DFT results

According to DFT-PBEsol, monoclinic Cu2 S1 Se3 Sn1 Zn1 (Cm) (+1% biaxial strain parallel to (001)) has an a of 7.958 Å, a unit-cell edge length b of 8.011 Å, a lattice constant c of 6.803 Å, a density ρ of 5.469 g/cm³, an average nearest-neighbor distance of 2.352 Å and a shortest Sn–neighbor distance in the first coordination shell of 2.484 Å.

At the PET-OMAD-S (machine-learned potential) level, cubic spinel ZnIn₂O₄ (uniaxial [110] strain of +1%) shows an atomic volume of 12.8 Å³ per atom.

At the r2SCAN+rVV10 level, monoclinic Co1 Ge4 Ni1 Pd2 (Pm) (+2% biaxial strain parallel to (001)) shows an electronic density of states near the Fermi level (within about 0.2 eV) of 0.316 states/eV per atom.

According to SCAN, CsCl-type CsI (Pm-3m) (at 2 GPa) has a computed E_g (direct) of 4.521 eV. In the lab, CsI (Pm-3m) at ambient pressure shows a band gap of 6.0 eV.

According to PBE+D3(BJ), HgO (P3221) has a density ρ of 10.62 g/cm³, an a of 3.649 Å and a lattice constant c of 8.812 Å. When it is measured, the density is 11.14 g/cm³ (trigonal) and a = 3.577, c = 8.681 Å (diffraction).

At the DFT-r2SCAN level, cubic Al1 Li3 Sr1 Te4 (P4̄3m) shows an average electron effective mass of 0.33 m_e.

At the DFT-HSE06 level, trigonal ordered Hg₀.₅Zn₀.₅S₀.₅Se₀.₅ (P3m1) shows a computed bandgap of 0.83 eV.

At the PBE+U level, Na4MgMn3F12 (Cmmm) shows an a of 8.297 Å, a unit-cell edge length b of 16.70 Å and a lattice constant c of 4.119 Å.

At the DFT-r2SCAN level, a sheet of CaH2O2 (-1.5% biaxial strain in its plane) shows a strain energy of 2.699 meV atom⁻¹ and an avg. in-plane σ_2D (tension > 0) of -1.041 N/m.

According to DFT-PBE, Ti5Nb (Pmmm) (-2.4% biaxial strain in the (010) plane) has a first-shell Ti bond distance (max.) of 2.990 Å and a relative change in the (010) interplanar spacing of 4.936 %.

According to DFT-r2SCAN, Ge2Si (P3m1) has a computed E_g (direct) of 1.002 eV.

At the DFT-PBE level, rhombohedral Au3 Pt4 (R3m) (remark: doubtful: it includes the strain energy of another functional's geometry) shows an E_form of 0.07 eV atom⁻¹.

At the DFT-PBE level, tetragonal Hf2 O9 Sn1 Sr3 (P4/mmm) shows an atomic volume of 14.1 Å³ per atom.

According to DFT-PBE, trigonal Cu2 P2 Zr1 (P3̄m1) (uniaxial [0001] strain of +1.2%) has an electronic density of states near the Fermi level (within about 0.2 eV) of 0.148 states/eV per atom.

According to rev-vdW-DF2, trigonal Ga2 Ge2 Te5 (P3̄m1) (remark: doubtful) has a lattice constant c of 16.51 Å.

According to DFT-PBEsol, tetragonal Co1 Mn1 Ni6 (P4/mmm) (-0.8% biaxial strain parallel to (001)) has an atomic volume of 10.6 Å³ per atom.

According to DFT (LDA), orthorhombic Mo1 N2 Ti3 (Imm2) has an atomic volume of 11.9 Å³ per atom.

At the r2SCAN+D3(BJ) level, rhombohedral ordered In₀.₅Ga₀.₅Se₀.₅Te₀.₅ (R3m) shows an atomic volume of 29.9 Å³ per atom.

At the DFT (LDA) level, In2Al2S3Se (Pm) (-0.75% biaxial strain in the (010) plane) shows a computed bandgap of 1.31 eV.

At the DFT-PBEsol level, GaB3As3Sb (Pmm2) (remark: doubtful: the gap is so narrow that the bands may be inverted) shows an average electron effective mass of 0.28 m_e.

According to DFT-PBE, rhombohedral ordered Si₀.₅Ge₀.₅ (R3m) has a hole eff. mass (directional harmonic avg.) of 0.109 m_e.

At the rigid-ion Morse (force field) level, orthorhombic O6 Si2 Zr1 (C222) shows an atomic volume of 17.7 Å³ per atom.

According to DFT (LDA), cubic Te (Pm3̄m) (under 4.5 GPa) has an atomic volume of 28.6 Å³ per atom. As measured, Te (P3121) at ambient pressure has a volume of 34.00 Å³/atom (diffraction).

According to MACE-MPA-0 (machine-learned potential), orthorhombic Mg1 Pb2 S1 Se2 (Immm) (+1% biaxial strain parallel to (010)) has a strain energy of 1.918 meV atom⁻¹ and a ⟨σ_∥⟩ (tension positive) of 1.134 GPa.

According to DFT-PBE, tetragonal Nb1 O6 Pb2 Ti1 (P4/mmm) (-2.25% biaxial strain parallel to (001)) has an a of 3.939 Å, a lattice constant c of 8.204 Å, a density ρ of 8.492 g/cm³, an average nearest-neighbor distance of 2.137 Å, a shortest Ti–neighbor distance in the first coordination shell of 1.970 Å and a first-shell Ti bond distance (max.) of 2.040 Å.

According to PET-MAD-S 1.6+D3(BJ) (machine-learned potential), tetragonal ordered RbBr₀.₅I₀.₅ (P4/mmm) has an E_form of -2.03 eV atom⁻¹.

According to DFT-HSE06, a sheet of InSbTe3 (on the lattice of BiSbTe3) has a computed bandgap of 0.89 eV.

At the DFT-r2SCAN level, monoclinic In6 Se7 (P2₁/m) (uniaxial [100] strain of +2%) shows a first-shell Se bond distance (max.) of 3.155 Å and an average strain perpendicular to the loading direction of -0.605 %.

According to DFT-PBEsol, ScInAlN3 (P3m1) has a bulk modulus B_0 of 213 GPa.

According to rSCAN, ScYAl2O6 (Fm-3m) has an average electron effective mass of 0.71 m_e.

At the DFT-PBEsol level, orthorhombic ordered SrZr₀.₅Ti₀.₅O₃ (Pmm2) shows an E_form of -3.30 eV atom⁻¹.

At the DFT-PBEsol level, rock-salt LiBr (Fm3̄m) shows a density ρ of 3.650 g/cm³, an average nearest-neighbor distance of 2.703 Å, an a of 5.407 Å and an avg. NN distance at the Br site (6 neighbors) of 2.703 Å. Experiment gives it a density of 3.468 g/cm³ (rock salt, 300 K, X-ray density) and a = 5.49 Å (NaCl structure, x-ray diffraction).